Simulation summary

InLiO [P4/mmm], under biaxial strain of -2.25% in the (001) plane, other dimensions fixed by DFT (PBEsol) => density of states within about 0.2 eV of the Fermi energy 0.144 states/eV per atom, E_strained − E_unstrained 8.060 meV atom⁻¹, avg. in-plane stress (+ = tension) -4.214 GPa
lead(II) titanate [R3m] by GW (G0W0@PBE) => calculated band gap 4.09 eV
hcp copper by r2SCAN meta-GGA => mean carrier speed at the Fermi energy 10.71 10⁵ m/s
NbRuN2 [P-6] by DFT-LDA (remark: doubtful: it includes the strain energy of another functional's geometry) => formation energy from the elements -0.86 eV/atom
vanadium metal [Im-3m], +0.5% equibiaxial strain in (110) by r2SCAN meta-GGA => density of states within about 0.2 eV of the Fermi energy 1.665 states/eV per atom, mean carrier speed at the Fermi energy 4.118 10⁵ m/s, E_strained − E_unstrained 0.295 meV atom⁻¹, avg. in-plane stress (+ = tension) 0.717 GPa
Ba2TiZrO6 [P4/mmm] by SevenNet-0 (machine-learned potential) => average volume per atom 14.3 Å³ per atom
TlBiBr4 [Cmmm] by PET-OMAD-S (machine-learned potential) => average volume per atom 38.9 Å³ per atom
Pb3SeTe2 [C2/m], C2/m ordered phase by DFT (PBE) (remark: doubtful: it includes the strain energy of another functional's geometry) => relative energy vs. Immm ordering -3.684 meV atom⁻¹
yavapaiite-type BaMoP2O8, uniaxial [001] strain of -2% by DFT (PBEsol) => largest on-site spin moment 1.659 Bohr magnetons, E_strained − E_unstrained 1.637 meV atom⁻¹, stress along the uniaxial loading direction (positive for tension) -1.681 GPa [expt.: unstrained BaMoP2O8 (monoclinic yavapaiite-type, C2/m): ordered moment = 1.42 μB (for Mo, 1.5 K, neutron powder diffraction)]
InAl5P6 [P3m1] by DFT (PBEsol) => calculated band gap 0.96 eV
SrY2CoO5 [Immm] by PET-OMat-S (machine-learned potential) => average volume per atom 13.6 Å³ per atom
K4PtNi [R-3m], uniaxial [1-100] strain of +1% by DFT (PBEsol) => magnetic moment 0.00 μ_B/atom
Mo6Co7 [R-3m], +1.6% biaxial strain in the (0001) plane by DFT (PBEsol) => density of states within about 0.4 eV of the Fermi energy 1.201 states/eV per atom, electron spin polarization in an energy window around EF -6.12 %, largest on-site spin moment 1.102 Bohr magnetons, avg. in-plane stress (+ = tension) 8.723 GPa
HfTa2ZrSi4 [Pmm2], -2% equibiaxial strain in (001) by r2SCAN meta-GGA => average volume per atom 16.9 Å³ per atom
HfSTe [P63mc], at the lattice parameters of MoSTe by PBE+D3(BJ) => density of states within about 0.2 eV of the Fermi energy 0.873 states/eV per atom
NiAs-type manganese monoselenide [P63/mmc], uniaxial [1-100] strain of +1% by DFT-LDA => largest on-site spin moment 4.159 Bohr magnetons, E_strained − E_unstrained 0.479 meV atom⁻¹, stress along the uniaxial loading direction (positive for tension) 0.893 GPa
zinc-blende boron nitride, -1% equibiaxial strain in (001) by DFT (PBE) => average volume per atom 5.9 Å³ per atom [expt.: unstrained BN (F-43m): volume = 5.91 Å³/atom (diffraction)]
Y2CdS4 thiospinel, +1.5% equibiaxial strain in (001) by r2SCAN meta-GGA => ρ_calc 3.865 g/cc, ⟨dNN⟩ 2.626 angstrom, shortest bond length from S to its first coordination sphere 2.583 angstrom, longest S bond length in the first coordination shell 2.752 angstrom, lattice strain Δd/d0 of the (001) planes -1.925 % [expt.: unstrained Y2CdS4 (spinel, Fd-3m): density = 3.94 g/cm³ (X-ray density)]
WMoSeTe3, 2D sheet by r2SCAN meta-GGA => a 3.502 angstrom, b 6.054 angstrom, ⟨dNN⟩ 2.631 angstrom, thickness d from the bottommost to the topmost atom 3.667 angstrom
Hf3TiO8 [I-42m] by DFT (PBE) => average volume per atom 11.1 Å³ per atom
CsLiSnN2 [P-4m2] by PBEsol+D3(BJ) => electron band mass 0.21 m0
Y2Sc2AlN5 [R3m] by PET-OMAD-S (machine-learned potential) => G_VRH 123.5 GPa, Young's modulus E in the Hill approximation 304.1 GPa, elastic tensor component C11 355.4 GPa, elastic tensor component C12 117.9 GPa, elastic tensor component C13 89.05 GPa, elastic tensor component C33 392.9 GPa
CuGaBr4, 2D sheet, biaxially strained in plane by +1% by DFT (PBEsol) => ⟨dNN⟩ 2.543 angstrom, thickness d from the bottommost to the topmost atom 2.991 angstrom, shortest bond length from Br to its first coordination sphere 2.471 angstrom, longest Br bond length in the first coordination shell 2.666 angstrom
Ta2Nb3P5 [P-6m2] by DFT (PBEsol) => ρ_calc 8.506 g/cc, ⟨dNN⟩ 2.520 angstrom, a 3.289 angstrom, unit-cell edge length c 16.58 angstrom, avg. NN distance at the P site (6 neighbors) 2.521 angstrom